HgO (Pnma): calculated and measured properties

### Formation energy
| source | value | notes |
|---|---|---|
| lab | -21.71 kcal/mol, or -0.4707 eV/atom | formation enthalpy, montroydite, red form |
| lab | -90.21 kJ/mol, or -0.4675 eV/atom | formation enthalpy, yellow, 298 K |
| lab | -21.7 kcal/mol, or -0.471 eV/atom | formation enthalpy, montroydite, red form |
| DFT-PBE | -0.316 eV/atom | calculated |
| DFT-HSE06 | -0.284 eV/atom | calculated |

### Volume
| source | value | notes |
|---|---|---|
| lab | 16.07 Å³/atom | diffraction |
| DFT-HSE06 | 18.03 Å³/atom | calculated |
| DFT-PBE | 18.73 Å³/atom | calculated |

### Density
| source | value | notes |
|---|---|---|
| lab | 11.1 g/cm³ | montroydite |
| DFT-HSE06 | 9.97 g/cm³ | calculated |
| DFT-PBE | 9.6 g/cm³ | calculated |